According to AM05, Cd$_2$Zn$_3$O$_5$ [#44] has a volume of 13.4 Å^3/atom. According to DFT-PBEsol, SnZn$_3$Hf$_4$O$_{12}$ [#204] (ε_[110] = +2.4%, uniaxial) has a volume of 11.9 Å^3/atom. According to PET-OMAD-S+D3(BJ) (machine-learned potential), In$_2$O$_3$ [#12] ((100) plane strained biaxially by -1%) has a volume of 12.9 Å^3/atom. In experiments on unstrained In2O3 (R-3c), the volume is 12.61 Å³/atom (diffraction). At the DFT-PBEsol level, beta-MoGe$_2$ [#139] shows a volume of 14.9 Å^3/atom. Experimentally, MoGe2 (Pnma) has a volume of 15.65 Å³/atom (diffraction). According to DFT (LDA), SnSi$_5$C$_6$ [#156] (ε_[11$\bar{2}$0] = +1.5%, uniaxial) has a volume of 11.2 Å^3/atom. According to DFT-r2SCAN, Ga$_3$Al$_2$As$_5$ [#160] has a volume of 22.8 Å^3/atom. At the MACE-MPA-0 (machine-learned potential) level, Au$_3$Cu$_5$Sn$_8$ [#6] shows a volume of 21.1 Å^3/atom. According to PET-OMat-S (machine-learned potential), Ge$_3$Si [#160] has a volume of 22.9 Å^3/atom. At the DFT (LDA) level, RuNbN$_2$ [#156] shows a volume of 12.1 Å^3/atom. According to DFT-PBE, AuSbS$_2$ [#156] (P = 1 GPa) has a volume of 26.3 Å^3/atom. At the PET-MAD-S 1.6 (machine-learned potential) level, Mg$_2$HfSiP$_4$ [#82] (P = 10 GPa) shows a volume of 15.8 Å^3/atom. According to DFT-PBEsol, Ni$_3$In$_2$Bi$_2$ [#12] has a volume of 18.8 Å^3/atom. At the DFT-PBE level, D022 NbAl$_3$ [#139] shows a volume of 16.1 Å^3/atom. At the DFT-PBEsol level, LaInGa [#187] shows a volume of 25.7 Å^3/atom. At the WC level, calcite-type ZnCO$_3$ ((0001) plane strained biaxially by +1.5%) shows a volume of 9.4 Å^3/atom. Measurements on unstrained ZnCO3 (R-3c) find a volume of 9.39 Å³/atom (diffraction). At the DFT-PBEsol level, PdAu2CdZn4 [R-3m] shows a volume of 15.3 Å^3/atom. At the LAK level, HfZr$_2$NbSi$_4$ [#25] shows a volume of 18.0 Å^3/atom. According to GFN1-xTB (tight binding), CoNi$_4$Si$_{10}$ [#71] ((100) plane strained biaxially by -3%) has a volume of 14.3 Å^3/atom. At the DFT-PBE level, Cd$_5$SSe$_3$Te [#44] shows a volume of 30.2 Å^3/atom. At the AM05 level, famatinite (Cu$_3$SbS$_4$) ((100) plane strained biaxially by +3%) shows a volume of 19.5 Å^3/atom. In the lab, unstrained Cu3SbS4 (I-42m) shows a volume of 19.55 Å³/atom (diffraction). According to DFT-PBE, TlInClBr [#99] (ε_[001] = +2%, uniaxial) has a volume of 32.1 Å^3/atom. At the DFT (LDA) level, Pb4Se3Te [P4mm] shows a volume of 28.5 Å^3/atom. According to DFT-PBEsol, alpha-Zn3P2 [P42/nmc] has a volume of 17.9 Å^3/atom. Experiment gives it a volume of 18.59 Å³/atom (diffraction). At the PET-OMAD-S (machine-learned potential) level, InGaB2N4 [P3m1] shows a volume of 9.5 Å^3/atom.